Simulation summary

Crystal & Symmetry & System & experiment & Method & Mean atomic volume [A^3/atom] \\
\hline
OsSe2 & No. 136 & - & OsSe2 (Pa-3): volume 17.52 Å³/atom (diffraction) & MACE-MPA-0 (machine-learned potential) & 20.6 \\
NaCl-type SrO & - & - & volume 17.18 Å³/atom (diffraction) & DFT-PBEsol & 16.9 \\
GaBP2 & No. 156 & - & - & PET-OMAD-S (machine-learned potential) & 15.5 \\
AuCu3-type YIn3 & - & - & volume 24.33 Å³/atom (diffraction) & DFT-PBE & 25.1 \\
InAlAsSb & No. 156 & - & - & DFT-PBEsol & 28.7 \\
antifluorite Na2Te & - & - & volume 32.42 Å³/atom (diffraction) & DFT-PBEsol & 31.8 \\
α-Zr & - & under uniaxial strain of -1.2% in the [11-20] direction & unstrained Zr (P63/mmc): volume 23.28 Å³/atom (diffraction) & PET-OMat-S (machine-learned potential) & 23.3 \\
AlB2N2P & I-4m2 & - & - & DFT-PBEsol & 9.3 \\